DFT results

Crystal  Symmetry  System  Method  Remark  Result  measured
TaIr  Pmma  copper-on-iridium substitution (site 1 of 2), substitution level 1/12  PBEsol  -  ΔE_sub 1.39 eV  -
Ti3Sn5O16  C2  -  PBEsol  doubtful  hole effective mass (harmonic mean over directions) 2.347 m_e  -
bismuth tellurochloride (BiTeCl)  P63mc  -  r2SCAN+D3(BJ)  -  computed smallest direct gap 1.541 eV  band gap 0.77 eV (an absorption edge that doping may raise slightly, at 5 K, by infrared transmission, on thin flakes)
WCo2Ni  P4/mmm  neutral tungsten-on-nickel antisite defect, 32-atom supercell, referenced to the pure elements  r²SCAN  -  E_form 1.16 eV  -
gamma′-trinickel aluminide  Pm-3m  -  HSE06  -  net spin moment 0.31 μB/atom  saturation moment per atom 0.0563 μB (magnetization measurement)
Sn3GeO5  P21  neutral vacancy on the oxygen sublattice (site 4 of 5), 36-atom supercell, referenced to the pure elements  HSE06  -  E_form 3.23 eV  -
Y5Ag(110) surface  P4/mmm  10.0 Å thick  r2SCAN+D3(BJ)+SOC  -  surface energy per unit area 1.11 J/m²  -
Au2ZnGa2  P-3m1  (0001) surface, 15.8 Å film  r²SCAN  -  surface energy per unit area 0.65 J/m²  -
Bi2SnO5  Cmc21  -  HSE06  -  cell volume per atom 16.3 A^3/atom  -
Be4Fe3RuSi4  Imm2  -  PBEsol  doubtful: it relaxed to a cell whose proportions differ from the given one's by over 8%  cell volume per atom 10.0 A^3/atom  -
Ta2Sn  I4/mmm  (100) surface, 8.8 Å film  HSE06  -  computed energy gap 0.00 eV  -
NiCuAl2  Fm-3m  -  LDA  -  cell volume per atom 11.8 A^3/atom  -
CaPd2Sn  Pmmn  neutral Pd-on-Sn antisite, 32-atom cell, from the pure elements  HSE06  doubtful: it includes the strain energy of another functional's geometry  E_form 1.27 eV  -
LaPd2Ga(11-20) surface  R-3m  4.4 Å thick  r2SCAN+SOC  -  surface energy per unit area 1.13 J/m²  -
MgHf4N5(001) surface  I4/m  8.9 Å thick  HSE12s  -  workfunction 1.56 eV  -
Ta5B2Ge  Fmmm  niobium-on-tantalum substitution (4-fold site), substitution level 1/20  r²SCAN  -  ΔE_sub -0.02 eV  -
CaAg2IrF8  P2/m  neutral interstitial hydrogen atom, 36-atom supercell, referenced to the pure elements  HSE06  doubtful: it includes the strain energy of another functional's geometry  E_form 1.41 eV  -
Ti4WIn3  P4/mmm  neutral vacancy on the tungsten sublattice, 32-atom supercell  r²SCAN  -  average outward relaxation of the first-neighbor shell around the defect -0.075 Å; largest displacement magnitude among host-lattice atoms 0.079 Å  -
Mo12Ir2PtAl  Pmm2  neutral Ir-on-Mo antisite (next to 3 Ir, 10 Mo and 1 Pt), 32-atom cell  r2SCAN+D3(BJ)-ATM+SOC  -  DOS near EF (about ±0.4 eV) 0.796 states/eV per atom  -
HfTi2Te6  -  bismuth-on-titanium substitution in a sheet, substitution level 1/8  MS1  doubtful: it includes the strain energy of another functional's geometry  ΔE_sub 2.23 eV  -
Cs2RuF2I2Br2  Fmmm  -  HSE06  doubtful: the cell and its end members may not have kept one structure  formation energy referenced to the I4/mmm phases of Cs2RuF2Br4 and Cs2RuF2I4 2.630 meV atom⁻¹  -
Y2BiO2  I4/mmm  erbium-on-yttrium substitution, substitution level 1/10  PET-OMat-S (machine-learned potential)  -  ΔE_sub -0.03 eV  -
Cu3AsS4  P-43m  palladium-on-arsenic substitution, substitution level 1/4  PBEsol  -  ΔE_sub 0.09 eV  -
ScFeIrRh  F-43m  (110) surface, 6.5 Å film  BLYP  doubtful: it includes the strain energy of another functional's geometry  surface energy per unit area 1.32 J/m²  -